Calculated properties

Within r2SCAN, SnGeTeS (P6₃mc) is found to have an enthalpy of formation of -0.24 eV per atom.

Within HSE06, as a correction to r2SCAN+rVV10, the ordered CdSe₀.₈S₀.₂(101̄0) surface (P3m1) is found to have an ionization potential from the HSE06 hybrid functional of 6.29 eV and an EA (HSE06, most stable surface) of 4.66 eV.

TaSi₂ (I4/mmm) was studied in r2SCAN, where its shear modulus G equals 154 GPa and its elastic modulus (E) equals 364 GPa. Measurements on TaSi2 (P6222) find a Young's modulus of 357 GPa. Measurements on TaSi2 (P6422) find a shear modulus of 151 GPa (295 K, resonant ultrasound spectroscopy).

InCuTe₂ (P4₁2₁2) was studied in r2SCAN+rVV10, where its cell volume per atom equals 31.4 Å3/atom. In the lab, InCuTe2 (I-42d) shows a volume of 29.33 Å³/atom (diffraction).

Within r2SCAN, Ta3PtGe2C (Fd-3m) is found to have an enthalpy of formation of -0.45 eV per atom.

Within r2SCAN, the (001) surface of KCr3Ir2S8 (C2/m) is found to have a surface energy γ of 0.60 J/m2.

Within r2SCAN, the Zr₇Na₂N₁₀(301̄) surface (C2/m) is found to have a surface energy γ of 1.22 J/m2.

Within r2SCAN, Al₃CuPN₅ (I4̄2m) is found to have a clamped-ion permittivity ε∞ computed with the r2SCAN functional of 4.93.

Be₃SiPS₂Cl₃ (C222) was studied in HSE06, where its calculated energy gap equals 3.97 eV.

Within HSE06, chudobaite Mg₅(HAsO₄)₂(AsO₄)₂·10H₂O is found to have a calculated minimum direct band gap of 6.27 eV, a calculated band gap with SOC of 6.18 eV, a D_calc of 2.70 g/cm3 and an E_compound − E_competing phases of 3 meV atom⁻¹.

the Rh₂CaB₂(110) surface (Fddd) was studied in r2SCAN, where its surface energy γ equals 1.63 J/m2.

BiMn7O12 (C2/m) was studied in HSE06 (remark: the magnetic order is undecided), where its max. atomic moment equals 3.38 μB, its spontaneous magnetization equals 1.57 T and its energy of the lowest non-ferromagnetic order relative to the ferromagnetic state equals 0.0 meV per magnetic atom.

Within r2SCAN, the (30-31) surface of ThTc3B2 (P6/mmm) is found to have a surface energy γ of 2.25 J/m2.

Within r2SCAN, SnIn₂Au₂ (P6₃/mmc) is found to have an average energy of a set of vacancies of 0.69 eV.

Within r2SCAN, RhPtLiO₄ (P2₁/m) is found to have a shear modulus G of 54 GPa and an elastic modulus (E) of 142 GPa.

BaHfS3 (Pnma) was studied in HSE06, where its calculated energy gap equals 2.03 eV.

Within r2SCAN, the hexagonal Al₄SiC₄(0001) surface is found to have a surface energy γ of 1.14 J/m2.

Within HSE06, Mg₄Sb₂O₉ (P3̄c1) is found to have a magnetization M of 0.00 Bohr magnetons per atom.

NdRuGeF (P4/nmm) was studied in r2SCAN, where its cell volume per atom equals 17.4 Å3/atom.

Within r2SCAN+U+rVV10, Cu(NO3)2 (Fdd2) is found to have a cell volume per atom of 13.9 Å3/atom. Experiment gives Cu(NO3)2 (Pmn21) a volume of 12.92 Å³/atom (diffraction).

Within the study of adsorption in BEEF-vdW (on RPBE's structures), the Sn₂Hf₃N₂(0001) surface (R3̄m) (slab: large) is found to have a standard deviation of the hydrogen adsorption energy over the BEEF-vdW ensemble of 0.08 eV.

Within r2SCAN, Nb2VO6 (P42/mnm) is found to have a D_calc of 5.37 g/cm3 and a cohesive energy (E_coh) of 6.67 eV per atom.

Within r2SCAN, Gd₄SiO₁₆As₃ (P4̄m2) is found to have a shear modulus G of 51 GPa and an elastic modulus (E) of 135 GPa.

Within r2SCAN, Zr₄YN₄ (I4/m) is found to have an enthalpy of formation of -1.74 eV per atom.